First-principles data

Calculations on ZnInAlSeS3 (P1) with DFT-HSE06 yield a calculated band gap of 2.97 eV.
With DFT-r2SCAN, we obtain for cubic perovskite lanthanum ferrite a density of states within about 0.4 eV of the Fermi level of 0.312 states/eV per atom, a spin polarisation near the Fermi level of -38.89 %, a highest zone-centre vibration of the computed cell of 674.5 cm⁻¹ and a largest spin moment on one atom of 3.562 μB. When LaFeO3 (Pnma) is measured, the ordered moment is 4 μB (for Fe, 290 K, neutron powder diffraction).
With optB88-vdW, we obtain for La2IrNi (R3m) (remark: doubtful: it includes the strain energy of another functional's geometry) an energy of formation of -0.40 eV/atom.
Calculations on Ta2CrIr (P4/mmm) (at 8 GPa) with DFT-HSE06 yield a lowest optical phonon at the zone centre (negative if imaginary) of 117.1 cm⁻¹.
Calculations on InWN3 (P21/m) with rev-vdW-DF2 yield a hole mass (harmonic mean over directions) of 1.710 m_e.
Calculations on MgAg2SnSe4 (I-4) with RS-DDH yield a calculated smallest direct gap of 1.281 eV.
Calculations on W2S3Te (P3m1) (+2% uniaxial strain along [11-20], other dimensions held) with rVV10 yield a lowest optical phonon at the zone centre (negative if imaginary) of 21.71 cm⁻¹.
Calculations on gadolinium orthogallate (R-3c) with DFT-HSE06 yield a calculated band gap of 5.78 eV.
With HSE03, we obtain for Pb3Sn2Se4Te (R3m) a calculated smallest direct gap of 0.312 eV.
Calculations on AgTlSiSe4 (I-4) with RS-DDH yield a calculated smallest direct gap of 1.297 eV.
Calculations on AuAg (P-6m2) with DFT-HSE06 (remark: without LO-TO splitting) yield a top optical phonon of 127 cm-1.
With DFT-HSE06, we obtain for NbAu3 (P4/mmm) an energy of formation of -0.09 eV/atom.
With MS0, we obtain for rhombohedral potassium niobate (+1.6% equibiaxial strain in (11-20)) a volume of 13.5 Å³/atom. Measurements on unstrained KNbO3 (P4mm) find a volume of 12.98 Å³/atom (diffraction).
With r2SCAN+SOC, we obtain for CdBe3SeTe3 (Amm2) a volume of 24.1 Å³/atom.
With DFT-r2SCAN, we obtain for Ba2BeN2 (I4/mmm) (+0.75% uniaxial strain along [100]) a lattice constant c of 12.12 Å, a density of 5.040 g/cm³, a mean distance to the nearest neighbour of 2.003 Å, a shortest distance from N to its first shell of neighbours of 1.544 Å, a longest distance from N to its first shell of neighbours of 1.544 Å and a mean transverse strain of -0.158 %.
With DFT-PBEsol, we obtain for ZrNiSi4 (R-3m) (remark: doubtful: the average over energy may be far from the value at the Fermi level itself, and can even change the other way) a density of states within about 0.2 eV of the Fermi level of 0.283 states/eV per atom.
With PET-OMAD-S (machine-learned potential), we obtain for copper germanium telluride (Imm2) (remark: without LO-TO splitting) a top optical phonon of 214 cm-1.
Calculations on V2GaC (R3m) with HSE12s yield a density of states within about 0.2 eV of the Fermi level of 0.460 states/eV per atom and a mean Fermi velocity of 3.895 10⁵ m/s.
With DFT-r2SCAN, we obtain for CuAgIn (Cc) a density of states within about 0.4 eV of the Fermi level of 0.214 states/eV per atom and a highest zone-centre vibration of the computed cell of 213.1 cm⁻¹.
With PET-OMat-S (machine-learned potential), we obtain for VPd (P4/mmm) a lowest optical phonon at the zone centre (negative if imaginary) of 155.1 cm⁻¹.
Calculations on InAlNSb (P2221) with DFT-PBEsol yield an energy of formation of -0.04 eV/atom.
With DFT-PBEsol, we obtain for Ga4Al2As5Sb (P3m1) a bulk modulus of 65 GPa.
Calculations on InGaBP3 (P63mc) (-2% equibiaxial strain in (0001)) with sX-LDA yield a calculated smallest direct gap of 0.322 eV.
With LAK, we obtain for Rb2VMnF6 (Fm-3m) an energy of formation of -3.25 eV/atom.
With DFT-r2SCAN, we obtain for B2NP (P-4m2) (+2.4% biaxial strain in the (110) plane, other dimensions held) an energy relative to the unstrained cell of 17.56 meV/atom and a mean in-plane stress, positive in tension of 13.36 GPa.
With DFT-r2SCAN, we obtain for GeSiN2O (Cm) (+1.5% biaxial strain in (001), no Poisson relaxation) a mean distance to the nearest neighbour of 1.703 Å, a shortest distance from N to its first shell of neighbours of 1.737 Å and a longest distance from N to its first shell of neighbours of 1.849 Å.
Calculations on CoAu2CuSn2 (Immm) (uniaxial [100] strain of -0.75%) with DFT-PBEsol (remark: not the ground state) yield a density of states within about 0.2 eV of the Fermi level of 0.619 states/eV per atom, a spin polarisation near the Fermi level of -32.86 %, a largest spin moment on one atom of 0.881 μB, an energy relative to the unstrained cell of 0.250 meV/atom and a uniaxial stress, positive in tension of -0.585 GPa.
Calculations on MgPt2Ga (I4/mmm) with DFT-HSE06 yield a calculated band gap of 0.00 eV.
Calculations on ordered Zn0.5Cd0.5P2 (Pc) (sheared by +3% between the [010] and [001] axes) with PBEsol+D3(BJ) yield a calculated band gap of 1.31 eV.
Calculations on W2AgRh (Pmm2) with PET-OMat-S (machine-learned potential) yield a bulk modulus of 237 GPa.
Calculations on LaCu2Zn3 (P6/mmm) with DFT-PBEsol (remark: without LO-TO splitting) yield a top optical phonon of 234 cm-1.
Calculations on Sc2YAlN4 (P4mm) with DFT-HSE06 (remark: doubtful: two programs disagree under PBEsol; without LO-TO splitting) yield a top optical phonon of 795 cm-1.